FeGa₂Al₆ [P6̄2m, #189] was studied in HISS, where its calculated band gap equals 0.00 eV. LaNiAl₃ [I4̄m2, #119] was studied in GGA-PBEsol, where its DOS within ~0.2 eV of EF equals 0.599 states/eV per atom. Within DD-RSH-CAM+SOC, Ba₃CaS₄ [Cmmm, #65] is found to have a calculated minimum direct band gap of 3.764 eV. Within r2SCAN meta-GGA, HfPtNiSi₂ [I4̄m2, #119] is found to have a calculated band gap of 0.00 eV. Within r2SCAN meta-GGA, LaAgMg₃In₂ [P4̄m2, #115] is found to have a DOS within ~0.4 eV of EF of 0.437 states/eV per atom, a highest zone-center phonon frequency of the computed cell of 232.7 cm^-1 and a ΔH_mix relative to LaAgIn₅ (P4/mmm) and LaAgMg₅ (P4/mmm) of -102.4 meV atom⁻¹. Within DFT-LDA, CaAuSi [Pmma] (remark: doubtful: it includes the strain energy of another functional's geometry) is found to have a ΔHf of -0.62 eV per atom. Within OFR2, Ti₃Ru₄Ir [R3̄m, #166] is found to have a calculated band gap of 0.00 eV. Experimentally, AgAlSe2 (I-42d) has a band gap of 2.5 eV. silver aluminium diselenide (AgAlSe₂) [P4̄m2, #115] was studied in HISS, where its calculated minimum direct band gap equals 2.317 eV. Cs₄ZnAs₂ [R3̄m, #166] was studied in GGA-PBEsol, where its bulk modulus equals 13 GPa. Within GGA-PBEsol, CuBr3 [R-3m] (on the lattice of AgBr3) is found to have a min. optical phonon freq. at Γ (imag. as negative) of -70.92 cm^-1. Within GGA-PBEsol, Nb₂PtAu [I4/mmm, #139] is found to have a room-temperature resistivity of 13.3 micro-ohm cm. CdSbSe3 [R-3] was studied in DFT-LDA, where its single-crystal elastic constant C33 equals 32.16 GPa, its single-crystal elastic constant C44 equals 7.58 GPa and its Hill-averaged Poisson ratio equals 0.302. Within rVV10, TiMo₃Se₂Te₆ [P3m1, #156] (+2% uniaxial strain along [1-100], other dimensions held) (remark: without LO-TO splitting) is found to have an ω_max(Γ) of 291 cm^-1. Within DFT-LDA, caesium auride oxide (Cs₃AuO) [Pm3̄m, #221] (remark: without LO-TO splitting) is found to have an ω_max(Γ) of 127 cm^-1. Within PET-OMat-S (machine-learned potential), Pt₂AgB [R3m, #160] is found to have a single-crystal elastic constant C44 of 47.47 GPa, a Hill-averaged Poisson ratio of 0.408, a longitudinal sound velocity vl (polycrystalline) of 3.506 km/s, a S-wave velocity of the polycrystalline material of 1.383 km/s and a ΘD (elastic) of 190.3 K. Within PET-MAD-S 1.6 (machine-learned potential), CsRbSb₂STe₃ [P1, #1] is found to have a bulk modulus of 9 GPa. Within r2SCAN+rVV10, FeGa2S4 [P-3m1] (remark: without LO-TO splitting) is found to have an ω_max(Γ) of 452 cm^-1. InGa₂Sb₃ [I4̄m2, #119] was studied in r2SCANh, where its calculated band gap equals 0.52 eV. Measurements on unstrained CuSe (hexagonal CuSe, P63/mmc) find a highest zone-centre phonon of 262 cm⁻¹ (powder, micro-Raman spectroscopy). Within HSE06+D3(BJ), cupric selenide (CuSe) [Pmmn, #59] (on the lattice of CuTe) (remark: without LO-TO splitting) is found to have an ω_max(Γ) of 219 cm^-1. Within r2SCAN meta-GGA, CaIrSn [P4/nmm] (at 3 GPa) is found to have a dilatation ΔV/V of -3.729 %. Within DFT-LDA, La₄Cu₃Ge [Pmm2, #25] is found to have a DOS within ~0.2 eV of EF of 1.110 states/eV per atom. When Sc6WO12 (R-3) is measured, the formation enthalpy is -6577.2 kJ/mol, or -3.5878 eV/atom. Sc₆WO₁₂ [R3̄, #148] was studied in HSE06 hybrid DFT (remark: doubtful: it includes the strain energy of another functional's geometry), where its ΔHf equals -3.43 eV per atom. Within HSE06 hybrid DFT, Mg₃Zn₂Se₅ [I4̄m2, #119] (+3% uniaxial strain along [110], other dimensions held) is found to have a calculated band gap of 2.83 eV. NbVW [I4mm, #107] was studied in r2SCAN meta-GGA, where its mean atomic volume equals 15.7 Å³ per atom. TiCu₃Al₄ [P4/mmm, #123] was studied in SevenNet-l3i5 (machine-learned potential) (remark: doubtful: it relaxed to a cell whose proportions differ from the given one's by over 8%), where its ΔHf equals -0.26 eV per atom. Within r2SCAN meta-GGA, BaSrW₂O₈ [I4̄, #82] is found to have a bulk modulus of 68 GPa. trifluorosilane (SiHF₃) [Cmc2₁, #36] (at 6 GPa) was studied in HSE06+D3, where its lattice constant a equals 5.285 Å, its b lattice parameter equals 5.390 Å, its lattice constant c equals 7.539 Å, its ρ_calc equals 2.663 g cm⁻³, its mean NN distance equals 1.523 Å and its d_min(H–first shell) equals 1.441 Å. SrMgSn [Pnma, #62] was studied in GGA-PBEsol (remark: without LO-TO splitting), where its ω_max(Γ) equals 230 cm^-1. Within r2SCAN meta-GGA, Mg₄Te₃S [Cm, #8] is found to have a mean atomic volume of 30.7 Å³ per atom. thortveitite-type scandium pyrosilicate was studied in GGA-PBEsol, where its bulk modulus equals 167 GPa. Within optB88-vdW, BaPdZn₂ [R3̄m, #166] (remark: without LO-TO splitting) is found to have an ω_max(Γ) of 180 cm^-1. Ba2CdBi2 [Cmc21] was studied in SevenNet-l3i5 (machine-learned potential), where its shear modulus (VRH average) equals 6.10 GPa, its Hill Young's modulus EH equals 16.55 GPa, its highest zone-center phonon frequency of the computed cell equals 90.36 cm^-1, its Hill-averaged Poisson ratio equals 0.358, its longitudinal sound velocity vl (polycrystalline) equals 2.085 km/s and its S-wave velocity of the polycrystalline material equals 0.982 km/s.